Compound & Symmetry & System & Method & Computed band gap [eV] & measured \\
\hline
α-molybdenum(IV) telluride & - & under biaxial strain of +1% in the (0001) plane & HSE06 & 1.2 & unstrained MoTe2 (2H, P63/mmc): band gap = 0.88 eV (300 K, infrared measurement at ambient conditions) \\
SrTe & P63/mmc & - & vdW-DF-cx & 2.0 & SrTe (Fm-3m): smallest direct gap = 3.6 eV (optical spectroscopy) \\